crystal; space group; case; method; result; experiment
KRbO; R-3m; -; vdW-DF3-opt2; calculated band gap of a free layer 0.33 eV; -
AuKSe₂; P4/mbm; -; HSEsol; net magnetic moment 0.00 μB/atom; -
BOF; P42/m; -; r2SCAN+rVV10; volume 8.7 Å³/atom; -
AlGaIn₂N₄; I-4; -; r2SCANh; net magnetic moment 0.00 μB/atom; -
SnPbTeSe; R3m; -; r2SCAN+rVV10; formation energy -0.46 eV/atom; -
SnNiLi; F-43m; -; DFT (r2SCAN); formation energy -0.13 eV/atom; -
TiHf₂N₄; R3m; -; DFT (r2SCAN); net magnetic moment 0.00 μB/atom; -
lanthanum nickel manganite; P6₃/mmc; -; r2SCAN+rVV10; "largest atomic moment 3.41 μB; magnetisation 0.48 T; size of the spin polarisation at Fermi level 100 %; lead of parallel spins over the best other order 71 meV per magnetic atom"; "La2NiMnO6 (cation-ordered double perovskite, P21/c): saturation moment per atom 0.45 μB (powder, 5 K, magnetometry); La2NiMnO6 (double perovskite): ordered moment 3 μB (ceramic, for Mn, neutron diffraction)"
CdMg₄CaP₄; P-3m1; -; DFT (r2SCAN); volume 20.9 Å³/atom; -
NiMn2Cl6; P-31m; -; DFT (PBE); "largest atomic moment 4.35 μB; magnetisation 0.10 T; lead of parallel spins over the best other order -19 meV per magnetic atom"; -
LiNbO3-type lead nickelate; -; -; r2SCAN+U; net magnetic moment 0.00 μB/atom; -
ZnCaF₄; I4₁/a; -; hybrid DFT (HSE06); calculated band gap 7.76 eV; -
AgLi₂F₆; C2/m; -; hybrid DFT (HSE06); net magnetic moment 0.00 μB/atom; -
defect chalcopyrite zinc aluminum selenide; -; -; HSEsol; net magnetic moment 0.00 μB/atom; -
Mg₃BaLi; C2; -; DFT (r2SCAN); net magnetic moment 0.00 μB/atom; -
Ti₂CN; P4/mmm; ISPIN = 1; DFT (r2SCAN); volume 9.8 Å³/atom; -